Simulation summary

HSE06@PBE run on rocksalt rubidium hydride, (110) face, 10.5 Å film finished: theoretical band gap = 3.09 eV; vs experiment: bulk RbH (Fm-3m): band gap = 4.91 eV (powder, optical transmission)